Computed values

[PBE] CaPd2Ge2 (I4/mmm, #139), under biaxial strain of +1.5% in the (001) plane: calculated bandgap energy = 0.00 eV; vs experiment: unstrained CaPd2Ge2 (I4/mmm): band gap 0 eV (a metal, no gap)
[HSE06] InAlO3 (R3c, #161): calculated bandgap energy = 4.10 eV